Calculated properties

Task: estimate the HSE06+D3(BJ) result for C10H4Bi2S2 [P21/c] (+2% biaxial strain in the (001) plane).
Answer: strain energy per atom 2.350 meV per atom and mean in-plane stress σ∥ (positive = tensile) 1.280 GPa

Q: What does r²SCAN give for Sc₂YLa₃O₆ [C2/m, No. 12] (-0.5% uniaxial strain along [001])?
A: The a-axis lattice constant is 6.648 Å, the cell parameter along the b axis is 11.53 Å, the cell parameter along the c axis is 6.612 Å, the density is 4.798 g/cc, the average nearest-neighbor distance is 2.150 Å and the smallest first-neighbour distance of yttrium is 2.138 Å.

Task: estimate the HSE06 result for tin dioxide [I4̄2d, No. 122].
Answer: volume 23.3 Å³/atom
Experimentally, SnO2 (P42/mnm) has a volume of 11.91 Å³/atom (diffraction).

Task: estimate the r²SCAN result for Ga₃ZnMg₂Sr₂Si₄ [Cm, No. 8].
Answer: volume 20.4 Å³/atom

Q: What does HSE06 give for PZO [P2₁/m, No. 11] (+2.4% uniaxial strain along [010], other dimensions held)?
A: The average nearest-neighbor distance is 2.110 Å, the smallest first-neighbour distance of lead is 2.225 Å and the first-shell Pb bond distance (max.) is 2.350 Å.

Task: estimate the HSE06 result for ScNiTlF₆ [P312, No. 149] (remark: doubtful: it includes the strain energy of another functional's geometry).
Answer: formation enthalpy -3.09 eV atom⁻¹

Q: What does PET-OMAD-S (machine-learned potential) give for ScMoN2 [R-3m]?
A: The minimum optical phonon frequency ω_min at the Γ point (imaginary modes negative) is 194.3 cm-1.

Q: What does WC give for Ni₂Mg₂Si₃ [C2/m, No. 12] (at 8 GPa)?
A: The D(E) averaged from about 0.2 eV below to about 0.2 eV above EF is 0.282 states/eV per atom.

Task: estimate the r²SCAN result for Pt₃Fe₈Mn [Pmmm, No. 47] (remark: not the ground state; doubtful: it relaxed to a cell whose proportions differ from the given one's by over 8%; without LO-TO splitting).
Answer: maximum zone-center phonon frequency (no LO-TO splitting) 278 cm-1

Task: estimate the HSE06 result for zinc selenide [R3m, No. 160].
Answer: elastic constant C13 35.32 GPa, elastic constant C33 118.0 GPa, elastic constant C44 24.58 GPa, Poisson's ratio νH in the Hill approximation 0.299, polycrystalline P-wave velocity 4.405 km/s and S-wave velocity of the polycrystalline material 2.358 km/s
Experimentally, ZnSe (F-43m) has a Poisson's ratio of 0.306 (polycrystal, ultrasonic pulse-echo overlap), a longitudinal speed of sound of 4.37 km/s and a transverse speed of sound of 2.46 km/s.

Q: What does PET-MAD-S 1.6 (machine-learned potential) give for Ga3AlNP3 [R3m]?
A: The elastic constant C44 is 49.94 GPa, the Poisson's ratio νH in the Hill approximation is 0.261, the theoretical Vickers hardness (Hv, empirical model) is 8.071 GPa, the polycrystalline P-wave velocity is 6.463 km/s, the S-wave velocity of the polycrystalline material is 3.675 km/s and the Debye temperature ΘD from the average sound velocity is 464.1 K.

Q: What does HSE06 give for Ir3SiO8 [Immm] (on the lattice of Ir3RuO8)?
A: The D(E) averaged from about 0.4 eV below to about 0.4 eV above EF is 0.279 states/eV per atom.

Task: estimate the PET-OMAD-S (machine-learned potential) result for Ta2VSiC4 [P3m1].
Answer: formation enthalpy 0.07 eV atom⁻¹

Task: estimate the MACE-MPA-0 (machine-learned potential) result for Fe2CoCuB4 [Imm2] (-1.6% uniaxial strain along [100]).
Answer: strain energy per atom 1.330 meV per atom and σ (uniaxial, tension positive) -3.381 GPa

Q: What does r²SCAN give for AlIn₂P₂As [Cm, No. 8]?
A: The volume is 24.6 Å³/atom.

Q: What does r2SCAN+rVV10 give for RhC₄N₂H₄Br₂ [Cmmm, No. 65]?
A: The volume is 12.4 Å³/atom.

Task: estimate the PBEsol result for ZrPt2Mg [P42/mmc].
Answer: incompressibility 141 GPa

Q: What does BEEF-vdW give for Zn₃Ni₄Fe [P4/mmm, No. 123] (+1% biaxial strain in the (001) plane)?
A: The D(E) averaged from about 0.2 eV below to about 0.2 eV above EF is 0.568 states/eV per atom, the spin polarization near EF is -42.60 %, the highest spin moment of any atom is 2.811 μ_B, the strain energy per atom is 0.590 meV per atom and the mean in-plane stress σ∥ (positive = tensile) is 0.947 GPa.

Task: estimate the r2SCAN+D3(BJ) result for LiH3NBr [P21].
Answer: volume 12.9 Å³/atom

Task: estimate the LDA+U+SOC result for NdLiSe₂ [R3̄m, No. 166].
Answer: hole effective mass mh* harmonically averaged over directions 0.664 m₀, highest spin moment of any atom 2.784 μ_B and largest orbital moment magnitude on any atom 4.427 μ_B

Q: What does SevenNet-0 (machine-learned potential) give for PdIr₃Sc₂Si₄ [P4̄m2, No. 115]?
A: The incompressibility is 169 GPa.

Task: estimate the SevenNet-l3i5+D3(BJ) (machine-learned potential) result for AgSr₂O₂I [R3̄m, No. 166] (remark: without LO-TO splitting).
Answer: maximum zone-center phonon frequency (no LO-TO splitting) 514 cm-1

Q: What does r²SCAN give for Co₄MoTi₅ [P4/mmm, No. 123] (+1.5% biaxial strain in the (001) plane)?
A: The D(E) averaged from about 0.2 eV below to about 0.2 eV above EF is 0.980 states/eV per atom, the strain energy per atom is 6.098 meV per atom and the mean in-plane stress σ∥ (positive = tensile) is 5.381 GPa.

Q: What does DD-PBE0 give for BeCaO2 [I-42d] (+1.5% biaxial strain in the (001) plane)?
A: The optical absorption threshold at 10 per micron is 8.345 eV, the spectral reflectance at 589 nm is 7.380 %, the refractive index at 589 nm is 1.746, the 589 nm extinction coefficient is 0.000, the refractive index at 193 nm is 1.946 and the 193 nm extinction coefficient is 0.000.